DFT results

Crystal & Space group & Method & Remark & Formation energy from the elements [eV per atom] & experiment \\
\hline
CuTlSSe & I212121 & PBEsol & - & -0.23 & - \\
boron phosphide & P6₃/mmc & r2SCAN & - & 0.86 & BP (F-43m): formation enthalpy = -115 kJ/mol (give or take 0.024, from β-rhombohedral boron and white phosphorus, at 298 K, by fluorine combustion calorimetry) \\
W₂V₂Si₃Ge & Pm & WC & doubtful: it includes the strain energy of another functional's geometry & -0.15 & - \\
ZrTi₂Si₆ & C222 & PBEsol & - & -0.62 & - \\
BaZrP₂ & R3̄m & r2SCAN & - & -1.36 & - \\
PtAl3 & Pm-3m & mBEEF & - & -0.58 & - \\
InGa₂P₃ & P6₃mc & PBEsol & - & -0.30 & - \\
Ti4InGeC2 & P-6m2 & AM05 & doubtful: it includes the strain energy of another functional's geometry & -0.83 & - \\
RbMg₄SbBi₂ & P4/mmm & r2SCAN & - & -0.53 & - \\
Lu₂PbI₂ & R3̄m & rVV10 & - & -1.05 & - \\
Cd₅MgS₄Te₂ & P3m1 & HSE06 & - & -0.81 & - \\
CoNiGe₂Si₂ & R3̄m & PBEsol & - & -0.38 & - \\
Rh₂In₂Sn & P3̄m1 & r2SCAN & - & -0.48 & - \\
CaY2SnC & P4/mmm & PET-MAD-S 1.6 (machine-learned potential) & - & -0.72 & - \\
Ba₄Hf₃O₁₀ & I4/mmm & AM05 & doubtful: it includes the strain energy of another functional's geometry & -3.26 & - \\
Mg₂CdNi₃Zn₂ & Immm & rev-vdW-DF2 & doubtful: it includes the strain energy of another functional's geometry & -0.15 & - \\
Ta2ZrC2Si & I4mm & PET-MAD-S 1.6 (machine-learned potential) & - & -0.44 & - \\
HgZn₅S₆ & P3m1 & PET-MAD-S 1.6+D3(BJ) (machine-learned potential) & - & -0.91 & - \\
Cu₂GaZn₃ & P4̄m2 & r2SCAN & - & 0.03 & - \\
BaSrTa₂N₂S₄ & I4mm & r2SCAN & - & -1.49 & - \\
Nb₅Pt₃ & Cmmm & PBEsol & - & -0.47 & - \\
K₃RbBeP₂ & R3m & r2SCAN+D3(BJ)-ATM & - & -0.51 & - \\
Hf4Al2SiGe3 & Cm & r2SCAN & - & -0.57 & - \\
ZrNbMoP3 & R3 & TM & doubtful: it includes the strain energy of another functional's geometry & -1.02 & - \\
Zr₂In & P6₃/mmc & PBEsol & - & -0.31 & - \\
Y₂PtZn & P4/mmm & HSE06 & - & -0.89 & - \\
K₂CdO₂ & I4/mmm & r2SCAN & - & -1.25 & - \\
TaAuAl & P6₃/mmc & r2SCAN & - & -0.22 & - \\
Sr₄BiTeSBr & I4̄m2 & MACE-MPA-0 (machine-learned potential) & - & -1.66 & - \\
Ta₂CuAl₃ & R3̄m & mBEEF & - & -0.38 & - \\
CuGa₃Sb₂Te₂ & P4̄m2 & r2SCAN+SOC & doubtful: it includes the strain energy of another functional's geometry & -0.28 & - \\
Ti₃Ir₂NiZnAl₂ & Amm2 & PBEsol & - & -0.71 & - \\